We ran r²SCAN+D4 on CsCdAuS2 [Cmme] and found that its atomic volume is 28.1 A^3/atom. Experiment gives CsCdAuS2 (Cmme) a volume of 27.93 Å³/atom (diffraction).
We ran optB88-vdW on 2H-SnS2 [P-3m1] and found that its atomic volume is 23.5 A^3/atom.
We ran DFT-LDA on rock-salt cadmium oxide and found that its atomic volume is 12.4 A^3/atom. Experimentally, it has a volume of 12.94 Å³/atom (diffraction).
When orthorhombic Eu3In2P4 [Pnnm, no. 58] is calculated with rVV10, the atomic volume is 25.3 A^3/atom. Experiment gives Eu3In2P4 (Pnnm) a volume of 25.59 Å³/atom (90 K, diffraction).
We ran DFT (r2SCAN) on orthorhombic lanthanum indate and found that its atomic volume is 14.1 A^3/atom. Measurements on it find a volume of 13.97 Å³/atom (295 K, diffraction).
When cadmium tin phosphide chalcopyrite is calculated with RPBE, the atomic volume is 27.0 A^3/atom.
We ran MS2 on monoclinic K2AgIn3Se6 [C2/c, no. 15] and found that its atomic volume is 30.5 A^3/atom. As measured, K2AgIn3Se6 (C2/c) has a volume of 29.69 Å³/atom (293 K, diffraction).
When orthorhombic CsCu2I3 [Cmcm, no. 63] is calculated with hybrid DFT (HSE06), the atomic volume is 38.1 A^3/atom. In the lab, CsCu2I3 (Cmcm) shows a volume of 34.94 Å³/atom (diffraction).
We ran DFT-LDA on monoclinic rubidium carbonate (Rb2CO3) [P2_1/c, no. 14] and found that its atomic volume is 16.3 A^3/atom. Measurements on Rb2CO3 (P21/c) find a volume of 17.97 Å³/atom (diffraction).
When pyrite-type NiS2 [Pa-3] is calculated with BEEF-vdW, the atomic volume is 15.6 A^3/atom. Experimentally, it has a volume of 15.33 Å³/atom (diffraction).
We ran r²SCAN+D4 on β-iron disilicide and found that its atomic volume is 12.1 A^3/atom. When FeSi2 (Cmce) is measured, the volume is 12.54 Å³/atom (diffraction).
We ran optB86b-vdW on HoIr [Pm-3m] and found that its atomic volume is 19.4 A^3/atom. Measurements on HoIr (Pm-3m) find a volume of 19.36 Å³/atom (diffraction).
When orthorhombic neodymium(III) telluride (Nd2Te3) [Pnma, no. 62] is calculated with RPBE, the atomic volume is 34.1 A^3/atom. When Nd2Te3 (Pnma) is measured, the volume is 31.72 Å³/atom (153 K, diffraction).
When monoclinic BiCdO2Cl [P2_1/m, no. 11] is calculated with MS2, the atomic volume is 19.0 A^3/atom. When it is measured, the volume is 18.65 Å³/atom (293 K, diffraction).
We ran BEEF-vdW on cubic indium oxide and found that its atomic volume is 13.8 A^3/atom. Measurements on it find a volume of 12.94 Å³/atom (diffraction).
We ran vdW-DF3-opt2 on MnP-type rhodium germanide and found that its atomic volume is 15.2 A^3/atom. Experiment gives it a volume of 15.01 Å³/atom (diffraction).
When chalcostibite copper antimony disulfide is calculated with r²SCAN0, the atomic volume is 21.0 A^3/atom. In experiments on it, the volume is 20.70 Å³/atom (diffraction).
When Heusler Ru2MnGa is calculated with OFR2, the atomic volume is 13.0 A^3/atom.
When cubic bismuth orthosilicate (Bi4Si3O12) [I-43d, no. 220] is calculated with hybrid DFT (HSE06), the atomic volume is 14.6 A^3/atom. When it is measured, the volume is 14.38 Å³/atom (diffraction).
We ran DFT (r2SCAN) on orthorhombic CsNbB2O6 [Pmn2_1, no. 31] and found that its atomic volume is 14.8 A^3/atom. Experimentally, it has a volume of 14.58 Å³/atom (diffraction).
When Cu2CdSiS4 [Pmn21] is calculated with AM05, the atomic volume is 18.8 A^3/atom. As measured, Cu2CdSiS4 (Pmn21) has a volume of 19.24 Å³/atom (diffraction).
We ran vdW-DF-cx on wolframite indium niobate and found that its atomic volume is 12.1 A^3/atom. Experiment gives it a volume of 11.96 Å³/atom (diffraction).
When YCo3B2 [P6/mmm] is calculated with DFT-LDA, the atomic volume is 10.2 A^3/atom. Experiment gives it a volume of 11.18 Å³/atom (diffraction).
When cubic cobalt disulfide (CoS2) [Pa-3, no. 205] is calculated with DFT (PBEsol), the atomic volume is 13.1 A^3/atom. Experimentally, it has a volume of 14.16 Å³/atom (295 K, diffraction).
We ran BEEF-vdW on tetragonal LaCoGe3 [I4mm, no. 107] and found that its atomic volume is 19.2 A^3/atom. As measured, it has a volume of 18.67 Å³/atom (diffraction).
We ran DFT (r2SCAN) on NbF5 [C2/m] and found that its atomic volume is 14.4 A^3/atom. Experimentally, it has a volume of 14.72 Å³/atom (diffraction).
We ran LAK on Tl2CdSnSe4 [I-42m] and found that its atomic volume is 31.3 A^3/atom.
We ran DFT (PBEsol) on monoclinic Ba3V4O13 [C2/c, no. 15] and found that its atomic volume is 16.6 A^3/atom. When Ba3V4O13 (C2/c) is measured, the volume is 16.68 Å³/atom (diffraction).
We ran DFT-LDA on K2CrO4 [Pnma] and found that its atomic volume is 15.1 A^3/atom. When it is measured, the volume is 16.84 Å³/atom (diffraction).
We ran BEEF-vdW on tetragonal sodium thioantimonate [P-42_1c, no. 114] and found that its atomic volume is 24.0 A^3/atom. Experimentally, Na3SbS4 (P-421c) has a volume of 23.39 Å³/atom (diffraction).
We ran r²SCANh on srebrodolskite (dicalcium ferrite) and found that its atomic volume is 12.3 A^3/atom. Experiment gives it a volume of 12.40 Å³/atom (diffraction).
We ran rev-vdW-DF2 on tetragonal Cs5P5Se12 [P-4, no. 81] and found that its atomic volume is 32.8 A^3/atom. In experiments on it, the volume is 33.46 Å³/atom (292 K, diffraction).